First-principles data

With PBEsol, we obtain for Hf2AgZn2 in P4/mbm a volume of 17.4 Å³/atom.
With HSE06, we obtain for Zr2Pd2InSb in I-42d a volume of 21.2 Å³/atom.
As measured, CuS2C2O6F6 (P-1) has a volume of 13.02 Å³/atom (diffraction). With r²SCAN+D3(BJ), we obtain for CuS2C2O6F6 in P-1 a volume of 12.5 Å³/atom.
Experimentally, MgTiO3 (R-3) has a volume of 10.26 Å³/atom (diffraction). With BEEF-vdW, we obtain for orthorhombic perovskite MgTiO3 in Pnma a volume of 10.2 Å³/atom.